NiB (Cmcm): calculated and measured properties

### Band gap
| source | value | notes |
|---|---|---|
| BEEF-vdW | 0.00 eV | calculated |
| HSE03 | 0.00 eV | calculated |
| DFT (LDA) | 0.00 eV | calculated |
| DFT-HSE06 | 0.00 eV | calculated |
| revPBE | 0.00 eV | calculated |
| HISS | 0.00 eV | calculated |
| mBEEF | 0.00 eV | calculated |
| DFT-PBEsol | 0.00 eV | calculated |
| HSEsol | 0.00 eV | calculated |
| r2SCAN+rVV10 | 0.00 eV | calculated |
| DFT-r2SCAN | 0.00 eV | calculated |
| optB88-vdW | 0.00 eV | calculated |
| SCAN | 0.00 eV | calculated |
| DFT-PBE | 0.00 eV | calculated |
| experiment | 0 eV | metallic, no gap |

### Volume
| source | value | notes |
|---|---|---|
| optB86b-vdW | 8.02 Å³/atom | calculated |
| MS2 | 7.88 Å³/atom | calculated |
| BLYP | 8.46 Å³/atom | calculated |
| PET-OMATPES (a learned potential that was trained on r2SCAN), at its own relaxed structure and not DFT's | 7.9 Å³/atom | calculated |
| DFT-HSE06 | 7.831 Å³/atom | calculated |
| WC | 7.906 Å³/atom | calculated |
| DFT-PBE | 8.09 Å³/atom | calculated |
| DFT-PBEsol | 7.84 Å³/atom | calculated |
| DFT (LDA) | 7.66 Å³/atom | calculated |
| PET-OMat-S (machine-learned potential) | 8.025 Å³/atom | calculated |
| optPBE-vdW | 8.207 Å³/atom | calculated |
| DFT-r2SCAN | 7.9 Å³/atom | calculated |
| PBE0 | 7.83 Å³/atom | calculated |
| r2SCAN-L | 8.012 Å³/atom | calculated |
| experiment | 8.02 Å³/atom | diffraction |